First-principles data

Task: estimate the MEAM (force field) result for MgAl(10-10) (R-3m) (10.5 Å thick).
Answer: γ_surf 0.67 J/m²

Task: estimate the PBE+D3(BJ) result for In3GaS4 (Cm).
Answer: average interlayer spacing 7.969 angstrom

Q: What does r²SCAN+rVV10 give for Ga2AlN3(11-20) (P3m1) (8.0 Å thick)?
A: The IP is 5.85 eV.

Task: estimate the GGA-PBEsol result for Y incorporated on the La sublattice (YLa) in LaCu2 (P6/mmm) (sublattice concentration 1/12).
Answer: cell length a 4.263 angstrom, unit cell dimension c 3.725 angstrom, ⟨d⟩ from the doped site to its 12 NNs 3.037 angstrom and relative change in volume per atom -0.668 %

Q: What does GGA-PBE give for Ag (Im-3m)?
A: The density of electronic states g(E) within roughly 0.4 eV on either side of the Fermi level is 0.273 states/eV per atom.

Task: estimate the GFN1-xTB (tight binding) result for a neutral W vacancy (VW) (site 2 of 2) in a sheet of NbW2S3Se3 (simulation box of 27 atoms).
Answer: density of electronic states g(E) within roughly 0.4 eV on either side of the Fermi level 0.536 states/eV per atom

Measurements on TiAu2 (I4/mmm) find a volume of 16.74 Å³/atom (diffraction).
Q: What does MACE-MPA-0 (machine-learned potential) give for TiAu2 (I4/mmm)?
A: The V/N is 17.2 Å³ per atom.

Task: estimate the rSCAN result for Mg2GeSiN4 (Pc).
Answer: calculated largest energy gap near the Fermi level 4.050 eV and calculated highest occupied to lowest unoccupied eigenvalue gap 4.050 eV